First-principles data

## CaF2 (P42/mnm)
PBEsol+D3(BJ) results
volume: 15 Å³ per atom
measured: CaF2 (Fm-3m): volume = 13.50 Å³/atom (100 K, diffraction)